formula	symmetry	system	measured	functional	calculated min. direct gap [eV]
Tl2PdI4Br2	P21/c	-	-	DFT-HSE06	0.42
V2O5	P-3m1	no spin	V2O5 (Pmmn): smallest direct gap = 2.3 eV (powder, diffuse reflectance)	DFT-r2SCAN	2.26
rhombohedral sodium indium selenide (NaInSe2)	R-3m, no. 166	-	-	DFT-HSE06	2.12
triclinic calcium zirconium oxide (Ca2Zr5O12)	P1, no. 1	-	-	DFT-PBE	4.20
monoclinic RuPS	P21/c, no. 14	-	-	DFT-PBE	1.40
tetragonal lead europium tin telluride (PbEu2SnTe4)	P4/mmm, no. 123	-	-	DFT-r2SCAN	0.27
Hg3AsS4Cl	P63mc	-	-	DFT-HSE06	2.73
Li5Ni2H13	P4/mmm	-	-	DFT-r2SCAN	2.77